First-principles data

Formula, Symmetry, System, observed, Theory, Volume per atom [Å3/atom]
Hf2MoIn, P4/mmm, -, -, DFT-PBEsol, 19.4
InGa2N3, Imm2, P = 7.5 GPa, -, DFT (r2SCAN), 12.2
Cs3AuI2, Immm, -, -, hybrid DFT (HSE06), 57.3
InAl5PAs5, Pmm2, P = 2 GPa, -, DFT-PBEsol, 22.7
Cd2HfO4, C2/m, +0.75% (001) biaxial strain, -, MS-PBEl, 14.4
Zr3S4Te2, P3m1, -, -, DFT (LDA), 23.4
TaAsO5, P4/nmm, -1.2% uniaxial strain along [110], -, DFT (r2SCAN), 12.7
LiScSn2O6, R3, -, -, DFT (r2SCAN), 11.5
Ti3SSe3Te2, P3m1, -, -, r²SCAN+D3(BJ), 23.2
Ba2ZnSn, Fm-3m, -, -, SevenNet-0 (machine-learned potential), 37.2
Sc2InN3, Immm, P = 5 GPa, -, PET-OMat-S (machine-learned potential), 11.7
Sc3GaO, P63/mmc, -, -, hybrid DFT (HSE06), 16.7
RbMg4P2As, P4/mmm, [100] axis strained uniaxially by +1.2%, -, DFT (r2SCAN), 25.3
BaPbC4N4S4, C2, -, -, hybrid DFT (HSE06), 21.2
LaCeIr2Ga6, Amm2, -1% (001) biaxial strain, -, SOGGA, 18.6
Ir2RhCu, Pmm2, -, -, DFT-PBEsol, 13.3
MgCd4Se5, I-4m2, -, -, DFT (LDA), 26.8
IrCuAl4, R-3m, -, -, MACE-MPA-0 (machine-learned potential), 16.6
Al3B3As4Sb2, P3m1, +1.5% (0001) biaxial strain, -, DFT (r2SCAN), 20.5
alpha-quartz SiO2, P3221, +1.5% uniaxial strain along [0001], unstrained SiO2 (P3121): volume = 12.58 Å³/atom (diffraction), DFT (LDA), 12.3
Sr2NaLaIr, P4/mmm, -, -, hybrid DFT (HSE06), 40.6
WRuCoIr, Pmmm, -, -, DFT-PBEsol, 13.2
TaCoPtZn, I-4m2, -, -, PET-OMat-S (machine-learned potential), 14.3
Ti6ZnAs2, P-62m, -, -, DFT (r2SCAN), 16.0